First-principles data

compound & space group & system & theory & remark & result & experiment \\
\hline
cubic GaSb & - & - & DFT (LDA) & - & bulk modulus B0 56 GPa & bulk modulus 56 GPa (zincblende) \\
TiWRu2 & P4/mmm & (001)-plane biaxial strain: -4.5%, cell clamped out of plane & DFT (r2SCAN) & - & average nearest-neighbour interatomic distance 2.562 Å; smallest first-neighbour distance of ruthenium 2.524 Å; d_max from Ru to its first coordination shell 3.050 Å & - \\
PbHfO3 & Amm2 & (100) in-plane biaxial strain of -1.2% & DFT (r2SCAN) & - & d_max from O to its first coordination shell 2.119 Å; relative change in the (100) interplanar spacing 0.737 % & - \\
InGe2SbTe5 & P3m1 & - & vdW-DF2 & doubtful: the gap is so narrow that the bands may be crossed or inverted & calculated electronic band gap 0.1 eV & - \\
MnFe2PtNi8 & Pmmm & - & DFT (r2SCAN) & - & total magnetic moment per atom 1.3 μB/atom & - \\
As2S3 & - & sheet, on the lattice of As2Se3 & DFT-PBEsol & - & average nearest-neighbour interatomic distance 2.366 Å; out-of-plane distance between the outermost atoms 5.035 Å; average distance from the S site to its first coordination shell 2.452 Å & - \\
osbornite (TiN) & - & - & DFT (r2SCAN) & - & electronic DOS in a window of about ±0.2 eV centered on the Fermi energy 0.412 states/eV per atom; average Fermi velocity 7.244 10⁵ m/s & - \\
SrLi4CTe & R3m & pressure: 3 GPa & DFT-PBE & - & V/N 17 Å^3/atom & - \\
YCd & Pm-3m & - & MACE-MPA-0 (machine-learned potential) & without LO-TO splitting & maximum zone-center phonon frequency (no LO-TO splitting) 115 cm^-1 & - \\
Si3Ge3N8 & Pm & - & mBJ & - & CBM effective mass 0.39 mₑ & - \\
AlTaO4 & P-4m2 & - & MACE-MPA-0 (machine-learned potential) & - & V/N 10 Å^3/atom & AlTaO4 (C2/m): volume 11.73 Å³/atom (diffraction) \\
Au4Ga7Al & Amm2 & - & DFT (LDA) & - & electronic DOS in a window of about ±0.4 eV centered on the Fermi energy 0.287 states/eV per atom & - \\
InGaAlN3 & Cmc21 & at 2.5 GPa & HSE06@PBE & - & calculated electronic band gap 2.7 eV & - \\
InAl3N4 & P-6m2 & - & GW (G0W0 from PBEsol) & - & calculated direct band gap 3.216 eV & - \\
W4S5Se3 & Pm & +1% biaxial strain in the (001) plane & PBE+D3(BJ) & - & unit cell dimension a 5.594 Å; unit-cell edge length b 3.231 Å; lattice constant c 12.36 Å; D_calc 8.416 g cm⁻³; average nearest-neighbour interatomic distance 2.446 Å; smallest first-neighbour distance of selenium 2.528 Å & - \\
Cu3AsSe2S2 & Cmm2 & cell parameters taken from Cu3TaSe2S2 & DFT-PBE & doubtful & electronic DOS in a window of about ±0.2 eV centered on the Fermi energy 0.351 states/eV per atom & - \\